Simulation summary

compound; space group; system; measured; functional; cell volume per atom [Å^3/atom]
rock-salt potassium bromide; -; -; volume = 35.69 Å³/atom (diffraction); LDA; 32.5
wurtzite silicon carbide; -; -; volume = 10.34 Å³/atom (diffraction); r²SCAN; 10.3
Na2Te; Fm-3m; -1% uniaxial strain along [001]; unstrained Na2Te (Fm-3m): volume = 32.60 Å³/atom (diffraction); PET-OMat-S (machine-learned potential); 32.8
PtCuAl3; P3m1; -; -; SevenNet-0 (machine-learned potential); 15.7
half-Heusler RuTaSb; -; -; -; PBEsol; 19.1
bcc molybdenum; -; -0.8% biaxial strain in the (001) plane; unstrained Mo (Im-3m): volume = 15.57 Å³/atom (diffraction); PET-OMat-S (machine-learned potential); 15.6
sphalerite-type cadmium selenide; -; -0.5% biaxial strain in the (001) plane; unstrained CdSe (P63mc): volume = 28.05 Å³/atom (diffraction); PBEsol; 28.0
ZnCdS2; R3m; -; -; LDA; 21.0
rock-salt magnesium sulphide; -; -; volume = 17.61 Å³/atom (diffraction); LDA; 16.9
rock-salt strontium telluride; -; -; -; PBE+D3; 36.8
fluorite-type In2Au; -; -2% biaxial strain in the (001) plane; unstrained In2Au (Fm-3m): volume = 22.91 Å³/atom (diffraction); PBEsol+D3(BJ); 21.9
B2 InPd; -; -; -; PET-OMAD-S (machine-learned potential); 17.1
cubic Laves phase yttrium dialuminide; -; -; -; PBEsol; 19.8
c-boron arsenide; -; -0.75% uniaxial strain along [110]; unstrained BAs (F-43m): volume = 13.63 Å³/atom (diffraction); PET-MAD-S 1.6 (machine-learned potential); 13.6
InCuAu2; P-6m2; -; -; r²SCAN+D3(BJ); 17.1
IrZr2; I4/mcm; -; -; MACE-MPA-0 (machine-learned potential); 20.4